Simulation summary

PBE run on CsCl-type caesium bromide (Pm-3m) finished: volume per atom = 41.3 Å³ per atom
MACE-MPA-0 (machine-learned potential) run on PbB2GeO6 (R-3) finished: lowest Γ-point phonon frequency excluding acoustic modes (imaginary reported as negative) = 78.38 cm-1
optB88-vdW run on Ta3NbS8 (Pmm2), +1% biaxial strain in the (010) plane, other dimensions held (remark: doubtful) finished: density of states within about 0.4 eV of the Fermi energy = 0.637 states/eV per atom
PBEsol run on VWO4 (Cmmm), at 5 GPa finished: volume per atom = 10.2 Å³ per atom
r²SCAN run on InGaAlP3 (P63mc) finished: bulk modulus B0 = 80 GPa
PBEsol run on Co3PdGeSi3 (Pm) finished: density = 7.317 g/cm3, ⟨dNN⟩ = 2.292 Å, unit-cell parameter a = 5.284 Å, lattice constant b = 3.154 Å, unit-cell parameter c = 5.993 Å, lattice parameter β (conventional cell) = 90.52 °
r²SCAN run on TiSi2O6 (C222), +1.5% biaxial strain in the (001) plane finished: E_strain = 2.234 meV per atom, average in-plane stress (tensile positive) = 1.692 GPa
SevenNet-l3i5+D3(BJ) (machine-learned potential) run on CdHgZn2S4 (P3m1), +1% biaxial strain in the (10-10) plane finished: volume per atom = 22.7 Å³ per atom
PBE run on Co2ZrSi6 (P-3m1) finished: density of states within about 0.2 eV of the Fermi energy = 0.309 states/eV per atom
PBEsol run on Mg3Hg5S7Se (P3m1) finished: formation enthalpy = -0.66 eV atom⁻¹
revTPSS run on holmium monoarsenide (Fm-3m), -1.5% biaxial strain in the (110) plane (remark: not the ground state) finished: density of states within about 0.2 eV of the Fermi energy = 0.441 states/eV per atom, average Fermi velocity = 1.621 10⁵ m/s, spin polarization near EF = -62.20 %, highest spin magnetic moment among all atomic sites = 3.750 μB
PBE run on Mg4Zn3O7 (R3m), +1% biaxial strain in the (0001) plane finished: volume per atom = 10.0 Å³ per atom
r²SCAN run on Rb2NaFeF5 (P4/mbm) finished: highest spin magnetic moment among all atomic sites = 3.700 μB
PBE run on GaAlN2 (P3m1), P3m1 order with 50% unlike pairs finished: ΔE relative to the P3m1 ordered structure (17% unlike pairs) = 1.641 meV per atom
PBE run on Sn2PbSi (R3m), on the lattice of Sn2GeSi finished: ⟨dNN⟩ = 2.613 Å, mean distance between the lead site and the 4 closest atoms = 2.698 Å
PBE+D3 run on NaLiAu2Ge2 (Imm2), +2.4% biaxial strain in the (100) plane, other dimensions held finished: density of states within about 0.2 eV of the Fermi energy = 0.274 states/eV per atom
AM05 run on CsNaSeO4 (P-3m1) (remark: doubtful) finished: orientationally averaged effective hole mass (harmonic average) = 5.334 m_0
PBEsol run on TiO2 (P42/nmc) finished: volume per atom = 9.7 Å³ per atom [experiment: TiO2 (P42/mnm): volume = 10.41 Å³/atom (diffraction)]
HSE06@PBE run on Sr2HfZrO6 (I4/m), -0.5% biaxial strain in the (001) plane finished: computed smallest valence-to-conduction band gap at the same k-point = 5.732 eV
PBEsol run on γ-Nb4N3 (I4/mmm), +3.6% shear strain between [110] and [001] finished: density of states within about 0.2 eV of the Fermi energy = 0.400 states/eV per atom
PBE run on Na2TaNbO6 (R-3) (remark: doubtful: it includes the strain energy of another functional's geometry) finished: formation enthalpy = -2.61 eV atom⁻¹
PBEsol run on In2AlP2As (Cm) finished: bulk modulus B0 = 69 GPa
LDA run on lonsdaleite (C) (P63/mmc), at 4 GPa finished: computed VBM–CBM gap = 3.16 eV [experiment: C (phase not stated) at ambient pressure: band gap = 5.2 eV]
PET-MAD-S 1.6 (machine-learned potential) run on K2FCl (P4/mmm) finished: bulk modulus B0 = 24 GPa